Simulation summary

Cs₁₆SrHg₇I₈Br₂₄ (Cm) / HSEsol / calculated band gap 3.55 eV
ordered BaHf₀.₅Ti₀.₅O₃ (P4mm) / HSE / calculated band gap 4.05 eV; vs experimental value: BaHf0.5Ti0.5O3 (alloy, amorphous): optical gap 4.6 eV (film, direct allowed transition fit, spectroscopic ellipsometry)
Ge5Te4Se (Imm2) / HSE / calculated band gap 0.66 eV
zinc cobalt oxide Zn₂Co₃O₈ (C2/m) / r²SCAN / calculated band gap 0.00 eV
erbium indium telluride Er₂InTe (R3̄m) / r²SCAN (remark: 4f levels left out) / calculated band gap 0.00 eV
titanium vanadium oxide Ti₃VO₈ (C222) / r²SCAN+U+rVV10 / calculated band gap 1.25 eV
pirquitasite (Ag₂ZnSnS₄) (I4̄) / an optimally tuned hybrid with spin-orbit coupling / calculated band gap 1.94 eV
TiTaSbO₆ (Cc) / HSE / calculated band gap 3.71 eV
copper niobium sulfide CuNbS₂ (P6₃mc) / HSE / calculated band gap 0.28 eV
barium gold arsenide BaAuAs (P6₃/mmc) / r²SCAN / calculated band gap 0.00 eV
Ba₂SiTe₄ (P2₁/m) / HSE / calculated band gap 1.77 eV
barium lutetium oxide Ba₄Lu₆O₁₃ (Iba2) / DD-r²SCANH with spin-orbit coupling / calculated band gap 4.75 eV
calcium lead telluride CaPbTe₂ (Fd3̄m) / r²SCAN+rVV10 / calculated band gap 2.30 eV
ordered HgGeAs₀.₅P₁.₅ (C2) / r²SCAN / calculated band gap 0.09 eV
AlAsO₃ (R3̄) / DD-RSH-CAM with spin-orbit coupling / calculated band gap 6.81 eV
Bi₂SiO₅ (Cmc2₁) / G0W0 with spin-orbit coupling / calculated band gap 4.15 eV
ZnAlON (Pca2₁) / evGW0 / calculated band gap 4.66 eV
chalcopyrite CuAlS₂ / r²SCANh / calculated band gap 3.01 eV; vs experimental value: band gap 3.49 eV (chalcopyrite)
monoclinic Ga₂S₃ / r²SCANh / calculated band gap 3.00 eV; vs experimental value: band gap 3.2 eV
KCuSe (P63/mmc) / HSE06 with spin-orbit coupling / calculated band gap 1.38 eV
barium iridium antimonide BaIr₂Sb₂ (P2₁/m) / r²SCAN / calculated band gap 0.00 eV
Cs2HfF6 (P-3m1) / r²SCAN+rVV10 / calculated band gap 8.24 eV
lanthanum tungsten nitride LaWN₃ (C2/c) / G0W0 with spin-orbit coupling / calculated band gap 3.57 eV; vs experimental value: LaWN3 (R3c): band gap 1.2 eV (powder)
bismuth titanium oxide Bi₂Ti₄O₁₁ (C2/m), start: r²SCAN / GW (G₀W₀@r²SCAN) / calculated band gap 3.84 eV; vs experimental value: Bi2Ti4O11 (monoclinic, C2/c): optical gap 3.24 eV (powder, UV-Vis diffuse reflectance)